Sr2HfGeO6 [Fm-3m]
functional: r2SCAN+D3(BJ)-ATM
theoretical smallest direct gap: 5.393 eV

Ge5Si11 [Pm]
functional: rSCAN
theoretical smallest direct gap: 0.550 eV

GeCSe4 [C2/m]
functional: HSEsol
theoretical smallest direct gap: 1.037 eV

GaInS3 [R3c], biaxially strained by +0.8% in the (0001) plane
functional: HSE06@PBE
remark: doubtful: the step to a band edge, which was taken from another method's bands, may not hold here
theoretical smallest direct gap: 1.028 eV
experiment: unstrained GaInS3 (P61): band gap = 2.73 eV (imaging spectroscopic ellipsometry)

Cd6S5Se [P3m1]
functional: HSE06@PBE
theoretical smallest direct gap: 1.514 eV

Sn2SO, sheet, -2% equibiaxial in-plane strain
functional: SCAN
theoretical smallest direct gap: 1.692 eV

wurtzite InAs [P63mc]
functional: LAK
theoretical smallest direct gap: 0.261 eV
experiment: InAs (wurtzite, P63mc): band gap = 0.48 eV (nanostructure, 10 K, polarized photocurrent spectroscopy)

alpha-AlLiO2, (0001) biaxial strain, ε∥ = +1.5%, ε⊥ = 0
functional: GW (G0W0@PBE)
theoretical smallest direct gap: 8.914 eV

TaBiCs4F12 [P-3m1]
functional: HSEsol
theoretical smallest direct gap: 4.398 eV

ScGe2SbTe5 [P3m1]
functional: r2SCAN0
theoretical smallest direct gap: 1.230 eV

CaMg2Cl6 [C2/m]
functional: HSE06@PBE
theoretical smallest direct gap: 6.643 eV

AgLaOS [P4/nmm]
functional: HSE06 hybrid DFT
theoretical smallest direct gap: 2.388 eV

Zr3HfS8 [I-42m], under 1.5 GPa
functional: HSE06@PBE
theoretical smallest direct gap: 2.129 eV

SnTiBa2O6 [P4mm], biaxially strained by +2% in the (001) plane
functional: HSE06 hybrid DFT
theoretical smallest direct gap: 3.907 eV

calcite-type AlBO3
functional: RPBE
theoretical smallest direct gap: 6.127 eV

hexagonal YAlO3 [P63/mmc]
functional: GGA-PBEsol
theoretical smallest direct gap: 3.938 eV

Hf2SiN4 [Imma]
functional: GGA-PBE
theoretical smallest direct gap: 1.419 eV

AlBiSc2O6 [R3], +1% strain applied along the [0001] axis
functional: WC
theoretical smallest direct gap: 2.526 eV

La2ScInO6 [P21/c], +3.38% shear strain between [010] and [001]
functional: GGA-PBE
theoretical smallest direct gap: 3.511 eV

GeSb2SeTe3, sheet, +1.5% equibiaxial in-plane strain
functional: HSE06@PBE
theoretical smallest direct gap: 0.733 eV

TiGeO4 [Cmmm], biaxially strained by -0.8% in the (001) plane
functional: B3LYP
theoretical smallest direct gap: 3.085 eV

InF3 [Pm-3m]
functional: HSE06@PBE
theoretical smallest direct gap: 6.809 eV
experiment: InF3 (R-3c): band gap = 8.2 eV

Cd4STe3 [Pmm2]
functional: DFT-LDA
theoretical smallest direct gap: 0.290 eV

ZnSiSe3 [Cm], at 1 GPa
functional: rVV10
theoretical smallest direct gap: 0.343 eV